Calculated properties

Crystal & Space group & System & experiment & Theory & Volume [Å^3/atom] \\
\hline
Ge1 Si2 & P3m1 & -2.4% uniaxial strain parallel to [0001] & - & WC & 20.7 \\
Ge1 Mg3 N1 & Pm$\bar{3}$m & - & - & PET-OMat-S (machine-learned potential) & 15.6 \\
Ca1 O6 Sc2 Ti1 & R3 & - & - & GGA-PBEsol & 11.7 \\
Cl6 Na1 Rb1 Te1 & P312 & -2.4% uniaxial strain parallel to [1$\bar{1}$00] & - & r²SCAN & 33.4 \\
Na2YBiTe4 & P2/m & - & - & r2SCAN+D3(BJ)-ATM & 31.8 \\
Ba2 Cu1 Pt1 Sb2 & P$\bar{6}$m2 & - & - & GGA-PBEsol & 28.5 \\
Al1 C1 Zr2 & R$\bar{3}$m & - & - & PET-OMat-S (machine-learned potential) & 17.4 \\
Cd3 Hg1 S1 Te3 & P3m1 & -1.5% uniaxial strain parallel to [11$\bar{2}$0] & - & PET-MAD-S 1.6 (machine-learned potential) & 32.5 \\
As3 Hg1 Mg1 P1 Sn2 & P1 & - & - & r²SCAN & 27.3 \\
Bi1 S4 Sb3 Te2 & Cm & +2% uniaxial strain parallel to [010] & - & rVV10 & 28.5 \\
Ca2 Ge1 N4 Si1 & I$\bar{4}$ & - & - & r²SCAN & 12.6 \\
Au3 Pt1 Sr2 & R$\bar{3}$m & - & - & GGA-PBEsol & 21.2 \\
Ca1 O4 Sc2 & Fd$\bar{3}$m & - & Ca1 O4 Sc2 (Pnma): volume 11.80 Å³/atom (diffraction) & r2SCAN+D3(BJ) & 13.2 \\
Cd1 Mg2 Se4 Te2 Zn3 & Cm & - & - & GGA-PBEsol & 26.5 \\
Al3 As2 Ga1 P2 & Amm2 & external pressure of 4 GPa & - & r²SCAN & 20.7 \\
Au1 I1 Rb2 & P4/mmm & - & - & r²SCAN & 39.3 \\
C14 ZrAl$_2$ & P6$_3$/mmc & - & - & HSEsol+SOC & 17.3 \\
Co1 Pd3 & P4/mmm & (001) biaxial strain, ε = +1% & - & r²SCAN & 14.2 \\
Mg1 Pb3 Sn1 Te5 & R3m & - & - & GGA-PBEsol & 31.4 \\
ordered Ta$_{0.5}$Nb$_{0.5}$Pd$_5$ & C2/m & - & - & HSE & 15.1 \\
O3 Pb1 Sn1 & R$\bar{3}$ & - & O3 Pb1 Sn1 (Fd-3m): volume 15.39 Å³/atom (diffraction) & r²SCAN & 17.4 \\
In1 Sc1 Se3 Zn1 & Cmcm & - & - & TM & 23.5 \\
Cd1 Cs1 Na1 S2 & P3m1 & - & - & WC & 27.7 \\
LiMgH3 & R3c & - & - & HISS & 9.3 \\